1. Cu<sub>2</sub>PdBr<sub>4</sub> (C2/m): r2SCAN+rVV10 volume 23.8 Å³/atom
2. CaCu<sub>2</sub>GeSe<sub>4</sub> (I-42m): PBE volume 24.8 Å³/atom
3. VO(OH)2 (C2/c): r2SCAN+U+rVV10 volume 8.3 Å³/atom
4. MnAg<sub>7</sub>O<sub>2</sub> (C2/m): r2SCAN volume 15.3 Å³/atom
5. LiCu2PS4 (I-42m): r2SCAN volume 17.8 Å³/atom
6. FeRuSi (P3m1): r2SCAN+rVV10 volume 11.9 Å³/atom
7. vanadium(II) oxide (R-3): r2SCAN volume 10.3 Å³/atom; vs expt.: VO (Fm-3m): volume 8.74 Å³/atom (diffraction)
8. K<sub>3</sub>Li<sub>2</sub>Be<sub>6</sub>F<sub>17</sub> (R3): r2SCAN volume 12.2 Å³/atom
9. AgAl<sub>2</sub>Cl<sub>7</sub> (C2): r2SCAN+rVV10 volume 28.1 Å³/atom
10. FeCoP (P-62m): PBE volume 10.9 Å³/atom
11. bismuth vanadium tetraoxide (P321): PBE volume 23.4 Å³/atom; vs expt.: BiVO4 (Pbcn): volume 13.46 Å³/atom (diffraction)
12. Cs3CoI5 (P-43m): PBE volume 58.8 Å³/atom; vs expt.: Cs3CoI5 (Pnma): volume 47.30 Å³/atom (diffraction)
13. NaIn2 (F-43m): r2SCAN volume 28.6 Å³/atom
14. anhydrous beryllium sulfate (Pc): HSE06 volume 11.9 Å³/atom; vs expt.: BeSO4 (I-4): volume 11.59 Å³/atom (diffraction)
15. CaIn2Te2I2 (P3m1): r2SCAN+rVV10 volume 37.7 Å³/atom
16. zincblende magnesium monosulfide: r2SCAN volume 22.6 Å³/atom; vs expt.: MgS (Fm-3m): volume 17.61 Å³/atom (diffraction)
17. digallium tetrabromide (Pnna): r2SCAN+rVV10 volume 30.6 Å³/atom
18. IrTe<sub>6</sub>Br<sub>3</sub> (R-3c): r2SCAN+D4 volume 31.4 Å³/atom
19. calcium fluosilicate (R-3), non-spin-polarized: r2SCAN volume 13.5 Å³/atom
20. SrZnSi2N4 (P21): r2SCAN volume 11.7 Å³/atom
21. KSi<sub>2</sub>BS<sub>6</sub> (C2): r2SCAN volume 23.6 Å³/atom
22. BiBO3 (R-3c): r2SCAN+rVV10 volume 12.9 Å³/atom; vs expt.: BiBO3 (P21/c): volume 13.07 Å³/atom (diffraction)
23. Sr<sub>3</sub>NbN<sub>3</sub> (Cmcm): r2SCAN volume 20.1 Å³/atom
24. double perovskite bismuth nickel manganese oxide (P2<sub>1</sub>/c): r2SCAN volume 11.5 Å³/atom